Computed values

When rhombohedral Co1 Hf1 O3 (No. 148) is calculated with r2SCAN+U, the calculated bandgap energy is 3.48 eV. We ran r2SCAN meta-GGA on YbAg2 (Imma) and found that its calculated bandgap energy is 0.00 eV. We ran HSE06 hybrid DFT on rhombohedral Ag1 Lu2 Se4 Tl1 (No. 166) and found that its calculated bandgap energy is 1.91 eV. We ran GW (G₀W₀@r2SCAN) on Hf2SnO6 (Pnnm) (start: r²SCAN) and found that its calculated bandgap energy is 5.36 eV. When RbCd2Bi2 (P-3m1) is calculated with DFT-LDA, the calculated bandgap energy is 0.00 eV. We ran r2SCAN meta-GGA on trigonal Eu1 Mo2 Na1 O8 (No. 164) and found that its calculated bandgap energy is 0.64 eV. When monoclinic As2 P3 Y1 (No. 11) is calculated with HSE06 hybrid DFT, the calculated bandgap energy is 0.50 eV. We ran HSE06 hybrid DFT on geikielite (MgTiO$_3$) (No. 148) and found that its calculated bandgap energy is 5.31 eV. In the lab, MgTiO3 (R-3) shows a band gap of 3.7 eV (298 K). We ran HSE06 hybrid DFT on Sb4Se3SI4 (Pm) and found that its calculated bandgap energy is 1.93 eV. When monoclinic Li1 O8 Sc1 U2 (No. 12) is calculated with r2SCAN meta-GGA, the calculated bandgap energy is 1.98 eV. We ran HSE06 hybrid DFT on monoclinic Br4 O1 Pa1 Tl1 (No. 12) and found that its calculated bandgap energy is 3.31 eV. We ran r2SCAN+rVV10 on rhombohedral C2 In1 O6 Rb1 (No. 166) and found that its calculated bandgap energy is 3.05 eV. When rhombohedral Cd3 Cu1 Na1 S4 (No. 160) is calculated with r2SCANh, the calculated bandgap energy is 0.87 eV. We ran r2SCAN meta-GGA on orthorhombic In2 Ni1 Sc1 (No. 63) and found that its calculated bandgap energy is 0.00 eV. We ran DFT (PBEsol) on hexagonal Nb1 Sb5 U3 (No. 193) and found that its calculated bandgap energy is 0.00 eV. We ran HSE06 hybrid DFT on monoclinic Er1 F5 Zn1 (No. 11) (remark: 4f levels left out) and found that its calculated bandgap energy is 7.15 eV. When monoclinic Cl3 Pd1 (No. 5) is calculated with HSE06 hybrid DFT, the calculated bandgap energy is 1.25 eV. When orthorhombic Br2 Cu1 Li4 N1 (No. 71) is calculated with HSE06 hybrid DFT, the calculated bandgap energy is 2.43 eV. We ran r2SCAN meta-GGA on rhombohedral Co15 Y2 Zn2 (No. 166) and found that its calculated bandgap energy is 0.00 eV. When trigonal O4 Tl2 W1 (No. 164) is calculated with HSE06 hybrid DFT, the calculated bandgap energy is 4.02 eV. We ran DD-RSH-CAM with spin-orbit coupling on hexagonal As1 Cd1 Cs1 (No. 194) and found that its calculated bandgap energy is 0.63 eV. We ran r2SCAN meta-GGA on scheelite LiYF$_4$ and found that its calculated bandgap energy is 8.93 eV. In experiments on it, the band gap is 10.0 eV (scheelite). When SbIBr2Cl8 (P-1) is calculated with r2SCAN+rVV10, the calculated bandgap energy is 1.65 eV. When tetragonal Na1 S2 Tl1 (No. 140) is calculated with HSE06 hybrid DFT, the calculated bandgap energy is 2.01 eV. When lithium niobite (LiNbO$_2$) is calculated with r2SCAN meta-GGA, the calculated bandgap energy is 1.89 eV. We ran DFT (PBE) on orthorhombic La1 Li1 S4 Si1 (No. 40) and found that its calculated bandgap energy is 2.47 eV. Experimentally, it has a band gap of 3.71 eV. When orthorhombic As4 Cs2 Ni1 (No. 66) is calculated with HSE06 hybrid DFT, the calculated bandgap energy is 0.62 eV. When CaLa2ZrO6 (R3) is calculated with HSE06 hybrid DFT, the calculated bandgap energy is 5.97 eV. We ran r2SCAN+rVV10 on tetragonal Cu1 F6 Ga1 K1 (No. 129) and found that its calculated bandgap energy is 1.19 eV. When Sr(OH)2·2H2O (Cm) is calculated with r2SCAN+rVV10, the calculated bandgap energy is 5.15 eV. When monoclinic Bi1 Li5 O5 (No. 12) is calculated with r2SCAN meta-GGA, the calculated bandgap energy is 2.13 eV. When Sc3Cu4Ge2 (P-62m) (no spin) is calculated with r2SCAN meta-GGA, the calculated bandgap energy is 0.00 eV.